Computed values

formula & space group & case & method & remark & result & measured \\
\hline
B2 ScCu & Pm-3m, #221 & - & AM05 & - & mean density of states in a window of roughly ±0.2 eV centred on E_F 0.674 states/eV per atom; Fermi velocity averaged over the Fermi surface 4.852 10⁵ m/s & - \\
c-BN & - & -2% [110] uniaxial strain & PBE+D3(BJ) & - & strain energy 7.082 meV atom⁻¹; uniaxial stress (+ tensile, − compressive) -19.29 GPa & - \\
B11 TiCu & - & under biaxial strain of +1% in the (001) plane & PET-OMat-S (machine-learned potential) & - & strain energy 1.486 meV atom⁻¹; avg. in-plane stress (+ = tension) 1.685 GPa & - \\
Sn & P63/mmc & - & GFN1-xTB (tight binding) & - & volume 34.5 Å³ per atom & Sn (I41/amd): volume = 27.05 Å³/atom (diffraction) \\
fluorite-type PtGa2 & Fm-3m & +3.38% shear strain between [110] and [001] & r²SCAN & without LO-TO splitting & highest phonon wavenumber at q = 0 (without LO–TO splitting) 168 cm-1 & - \\
berndtite (SnS2) & P-3m1, #164 & under biaxial strain of +1% in the (0001) plane & optB86b-vdW & - & volume 23.2 Å³ per atom & - \\
Pd & Fm-3m, #225 & +2.4% [001] uniaxial strain & r²SCAN & - & mean density of states in a window of roughly ±0.2 eV centred on E_F 2.050 states/eV per atom; Fermi velocity averaged over the Fermi surface 2.921 10⁵ m/s; free-carrier plasma energy averaged over all directions 7.285 eV; Drude plasma frequency for light polarized in the basal plane 7.289 eV; Drude ħω_p (c-axis component) 7.276 eV; product of resistivity and electron mean free path, averaged over directions 4.331 10⁻¹⁶ Ω m² & unstrained Pd (Fm-3m): plasma energy = 5.46 eV (Drude fit by eye to infrared optical constants), plasma energy = 6.5 eV (crystalline, Drude fit), plasma energy = 5.5 eV \\
zinc-blende AlAs & - & - & PBE & - & volume 23.5 Å³ per atom & volume = 22.67 Å³/atom (diffraction) \\
rock-salt SrO & - & - & r²SCAN & - & bulk modulus K 94 GPa & bulk modulus = 89.28 GPa (298 K, isothermal) \\
stannite Cu2CdSiTe4 & I-42m & - & PBEsol & without LO-TO splitting & highest phonon wavenumber at q = 0 (without LO–TO splitting) 350 cm-1 & - \\
Sc2AlC2 & I4/mmm & - & r²SCAN & - & formation energy -0.59 eV/atom & - \\
Ca2ZnN2 & I4/mmm & - & PBE & - & m_h* (harmonic average over directions) 0.789 mₑ & - \\
TaHfCN & P4/mmm & - & AM05 & - & mean density of states in a window of roughly ±0.2 eV centred on E_F 0.311 states/eV per atom; Fermi velocity averaged over the Fermi surface 9.132 10⁵ m/s & - \\
Si2N & P42/mnm, #136 & - & r²SCAN & - & density 1.749 g/cm³; ⟨d_NN⟩ 1.620 angstrom; lattice parameter a 6.784 angstrom; c lattice constant 2.895 angstrom; average Si-site bond length (3 nearest neighbors) 2.470 angstrom & - \\
CaPb2P2 & P-3m1 & on the lattice of CaCd2P2 & PBEsol & - & ⟨d_NN⟩ 2.738 angstrom; average Pb-site bond length (7 nearest neighbors) 3.024 angstrom & - \\
MgO & Fm-3m & - & HSEsol & - & theoretical bandgap energy 6.41 eV & band gap = 7.83 eV \\